Compound	Symmetry	Case	Functional	Remark	Result	experiment
strontium tungsten oxide Sr₂WO₄	I4/mmm	under 6 GPa	revPBE	-	DOS within ~0.2 eV of EF 0.308 states/eV per atom	-
nickel aluminum bismuth antimonide Ni₄Al₂BiSb	Pm	uniaxially strained by +1% along [001]	GGA-PBE	-	calculated electronic band gap 0.00 eV	-
zincblende CdS	-	-	MS2	-	atomic volume 25.3 Å3/atom	volume = 24.81 Å³/atom (diffraction)
indium gallium antimonide In₆GaSb₇	R3m	-	SevenNet-0 (machine-learned potential)	-	lowest zone-center optical phonon frequency (negative if imaginary) 17.70 cm⁻¹	-
Cd₂STe	P3m1	-	revPBE+D3	-	calculated Eg (direct) 0.206 eV	-
PtNi₃GeSi₃	Pm	uniaxially strained by +3% along [100], zero transverse strain	LDA	doubtful	strain energy Es 10.38 meV/atom	-
intermetallic Pt₇Au	Fm3̄m	lattice parameters set to Pt₇Cu values	GGA-PBE	-	DOS within ~0.2 eV of EF 1.403 states/eV per atom	-
lead zirconium tin oxide Pb₂ZrSnO₆	P4mm	uniaxially strained by -2.4% along [001]	GGA-PBEsol	-	effective mass of electrons 0.33 m0	-
WCS	C2/m	under 5 GPa	PET-MAD-S 1.6 (machine-learned potential)	-	atomic volume 11.5 Å3/atom	-
indium sulfide InS	-	2D slab, isotropic in-plane strain of +1%	r²SCAN	-	ionisation energy 5.96 eV	-
niobium tungsten sulfide NbW₂S₆	-	2D slab, isotropic in-plane strain of -1%	GGA-PBE	-	E_vac − EF 5.76 eV	-
ScGaAl2N4	Pm	-	GGA-PBE	-	bulk modulus 169 GPa	-
hexagonal LaBr₃	-	(0001) biaxial strain, ε = +2.4%	GW (G0W0 from PBE)	-	calculated electronic band gap 5.97 eV	unstrained LaBr3 (P63/m): optical gap = 5.4 eV (10 K, synchrotron luminescence excitation spectra)
Li₃Cu₃PAs	P3m1	-	r2SCAN+rVV10	doubtful: it includes the strain energy of another functional's geometry	ΔEf -0.40 eV/atom	-
hafnium zirconium oxide HfZrO₄	P2₁/m	-	GGA-PBEsol	-	effective mass of electrons 0.81 m0	-
Ba₂PVO₆	P4/mmm	-	GGA-PBE	-	ΔEf -2.26 eV/atom	-